Q: What does HISS give for orthorhombic Ba2Cu (Amm2)?
A: The calculated bandgap energy is 0.00 eV.

Q: What does PET-OMat-S (machine-learned potential) give for Cu2CoCrO4 (C2/m) (+1.2% biaxial strain in the (001) plane)?
A: The cell volume per atom is 11.0 A^3/atom.

Task: estimate the r2SCAN result for B2 MnPd (-2.4% (001) biaxial strain) (remark: not the ground state).
Answer: cell volume per atom 15.1 A^3/atom
Experiment gives unstrained MnPd (Pm-3m) a volume of 15.63 Å³/atom (diffraction).

Q: What does r2SCAN-L give for Cu2Si (Fm-3m)?
A: The density of states within about 0.2 eV of the Fermi energy is 0.380 states/eV per atom and the mean magnitude of the group velocity on the Fermi surface is 10.35 10⁵ m/s.

Task: estimate the PET-OMAD-S (machine-learned potential) result for orthorhombic PdAg (Pmmn).
Answer: isotropic shear modulus μ (Hill approximation) 48.07 GPa, isotropic Young's modulus in the Voigt–Reuss–Hill (VRH) scheme 130.3 GPa, Poisson's ratio from the Hill-averaged bulk and shear moduli 0.355, polycrystalline longitudinal elastic wave velocity v_l 4.321 km/s, aggregate shear-wave velocity V_S 2.046 km/s and Debye temperature derived from elastic moduli 274.9 K

Q: What does PBEsol give for monoclinic Lu2Hf2O7 (C2/m)?
A: The cell volume per atom is 15.5 A^3/atom.

Q: What does PBEsol give for monoclinic SiSnO4 (P21/c)?
A: The K_0 is 225 GPa.

Q: What does PBEsol give for K2CdTe2 (Ibam)?
A: The lowest optical phonon frequency at Γ (imaginary shown as negative) is 44.36 cm⁻¹, the ⟨ε_∞⟩ is 5.037 and the n_∞ (orientational average) is 2.244.

Task: estimate the r2SCAN result for cubic NbIrCo4 (F-43m) (remark: without LO-TO splitting).
Answer: top zone-centre optical mode 349 cm⁻¹

Task: estimate the PBEsol result for trigonal Cu3Sc3SeS5 (P31m).
Answer: m_h* (harmonic average over directions) 0.474 m₀, c11 96.76 GPa, c12 65.60 GPa, c13 51.84 GPa and c33 68.23 GPa

Q: What does HISS+SOC give for Hg4SeTe3 (I-42m)?
A: The cell volume per atom is 32.8 A^3/atom.

Task: estimate the LDA result for trigonal HfTiSe2Te2 (P3m1) (+2% (0001) biaxial strain).
Answer: density of states within about 0.2 eV of the Fermi energy 0.379 states/eV per atom, strain-induced change in total energy 6.376 meV atom⁻¹ and average in-plane stress (tensile positive) 2.060 GPa